Computed values

crystal  space group  system  theory  remark  result  expt.
CdZnSeS  Pmm2  -  LDA+U  -  calculated minimum direct energy gap 0.948 eV  Cd0.5Zn0.5S0.5Se0.5 (wurtzite, P63mc): band gap = 2.45 eV (film, 300 K, optical transmission)
InS  I4/mcm  at 2 GPa  r2SCAN meta-GGA  -  V/N 24.2 Å^3/atom  InS (Pnnm) at ambient pressure: volume = 23.29 Å³/atom (diffraction)
In2GaAlO6  R3  -  DFT (PBEsol)  -  single-crystal elastic constant C33 276.0 GPa; single-crystal elastic constant C44 75.35 GPa; Poisson's ratio (Hill) 0.314; polycrystalline longitudinal sound velocity 6.885 km/s; speed of sound (shear waves, polycrystal) 3.583 km/s; θD from the mean sound velocity 538.6 K  -
Cr2PAs  P-6m2, No. 187  -  DFT (PBEsol)  -  magnetic moment 1.08 μ_B/atom  -
KNaSbNbO6  F-43m, No. 216  biaxially strained by +3% in the (110) plane, cell otherwise fixed  mBJ  doubtful  CBM effective mass 0.33 m0  -
CoPtNi2Si4  P21/m  +0.8% biaxial strain in the (001) plane  SevenNet-0 (machine-learned potential)  -  energy relative to the unstrained structure 0.924 meV per atom; direction-averaged in-plane stress σip (positive for tension) 1.437 GPa  -
TaNb3C4  Pmmm  -  TPSS  -  electronic DOS in a window of about ±0.2 eV centered on the Fermi energy 0.342 states/eV per atom  -
Mg14ZnIn  Amm2  -  DFT (PBE)  -  formation energy -0.02 eV per atom  -
LiMg2  P6_3/mmc, No. 194  ε_[0001] = +1%, uniaxial  DFT (PBEsol)  doubtful  electronic DOS in a window of about ±0.2 eV centered on the Fermi energy 0.386 states/eV per atom  -
In3PAsSb  P3m1  -  DFT (PBEsol)  -  lowest zone-center optical phonon frequency (negative if imaginary) 29.29 1/cm  -
TaPbS2  P6_3/mmc, No. 194  -  r2SCAN meta-GGA  -  V/N 22.0 Å^3/atom  -
Si2GeO6  C2, No. 5  biaxially strained by -3% in the (001) plane, cell otherwise fixed  HSE06 hybrid DFT  -  calculated band gap 6.61 eV  -
K2ClBr  R-3m  +1% biaxial strain in the (0001) plane  DFT-LDA  -  calculated minimum direct energy gap 4.518 eV  -
WNbC2  P4/mmm, No. 123  in the unit cell of TaNbC2  DFT (PBE)  -  electronic DOS in a window of about ±0.2 eV centered on the Fermi energy 0.426 states/eV per atom; mean Fermi speed 7.795 10⁵ m/s  -
Li6CS  P-6m2, No. 187  -  MACE-MPA-0 (machine-learned potential)  -  Voigt–Reuss–Hill shear modulus 19.21 GPa; isotropic Young's modulus in the Voigt–Reuss–Hill (VRH) scheme 50.41 GPa; single-crystal elastic constant C11 70.89 GPa; single-crystal elastic constant C12 52.32 GPa; single-crystal elastic constant C13 10.29 GPa; single-crystal elastic constant C33 115.2 GPa  -
Ba2CoGaO5  Ima2, No. 46  -  r2SCAN meta-GGA  -  largest single-site spin moment (m_max) 2.700 Bohr magnetons  -
NaLiTaO2  Cm, No. 8  -  rSCAN  doubtful: it includes the strain energy of another functional's geometry  formation energy -1.79 eV per atom  -
ZnAl  Fd-3m  on the lattice of LiAl  DFT (PBEsol)  -  mean Fermi speed 13.35 10⁵ m/s; Drude ħω_p (rms average over x, y and z) 12.09 eV; mean ρ0 × λ over crystal directions 5.301 10⁻¹⁶ Ω m²  -
Co7Pd3  P3m1, No. 156  ε_[1-100] = +1%, uniaxial  DFT (PBE)  -  magnetic moment 1.31 μ_B/atom  -
Ga3P2As  P3m1, No. 156  -  DFT (PBE)  doubtful: it includes the strain energy of another functional's geometry  formation energy -0.38 eV per atom  -
rock-salt TiN  Fm-3m  -  DFT (PBE)  -  bulk modulus 277 GPa  bulk modulus = 292 GPa
Cd3SSeTe  P3m1, No. 156  -  r2SCAN meta-GGA  -  V/N 23.8 Å^3/atom  -
wurtzite zinc selenide  P6_3mc, No. 186  -  r2SCAN meta-GGA  -  bulk modulus 65 GPa  ZnSe (zincblende, F-43m): bulk modulus = 60 GPa
Zn5Se2Te3  I-4m2, No. 119  -  DFT (PBE)  -  formation energy -0.54 eV per atom  -
2H-silicon carbide  P6_3mc, No. 186  -0.75% equibiaxial strain in (0001)  rSCAN  -  V/N 10.2 Å^3/atom  unstrained SiC (P63mc): volume = 10.34 Å³/atom (diffraction)
CdZnSe2  R3m  -  r2SCAN meta-GGA  -  Voigt–Reuss–Hill shear modulus 20.85 GPa; isotropic Young's modulus in the Voigt–Reuss–Hill (VRH) scheme 55.74 GPa; single-crystal elastic constant C11 87.25 GPa; single-crystal elastic constant C12 40.60 GPa; single-crystal elastic constant C13 38.45 GPa  -
Co3Ni2Si10  Immm, No. 71  -1% equibiaxial strain in (100)  GFN1-xTB (tight binding)  -  energy relative to the unstrained structure 1.623 meV per atom; direction-averaged in-plane stress σip (positive for tension) -1.875 GPa  -
Mg2AgSn2  I4_1/amd, No. 141  -  DFT (PBE)  -  electronic DOS in a window of about ±0.2 eV centered on the Fermi energy 0.401 states/eV per atom  -
gallium antimonide-I  -  biaxially strained by +3% in the (001) plane, cell otherwise fixed  DFT (PBEsol)  -  mean nearest-neighbour distance 2.700 Å; shortest Ga–X distance (X in the first shell) 2.700 Å; longest Ga bond length in the first coordination shell 2.700 Å  -
Fe2CoPd  P4/mmm, No. 123  ε_[001] = -2.4%, uniaxial  DFT (PBEsol)  -  lattice constant a 2.721 Å; c-axis lattice parameter 6.508 Å; crystal density 9.550 g/cm^3; mean nearest-neighbour distance 2.468 Å; shortest Fe–X distance (X in the first shell) 2.413 Å; longest Fe bond length in the first coordination shell 2.914 Å  -
GeSiN2O  Cc, No. 9  Cc configuration, 71% heteroatomic pairs  DFT (PBEsol)  -  relative energy E_rel (reference: P21 ordering) -1.196 meV per atom  -
BaB2ZrO6  R-3, No. 148  -  HSE06@PBE  -  calculated minimum direct energy gap 6.476 eV  -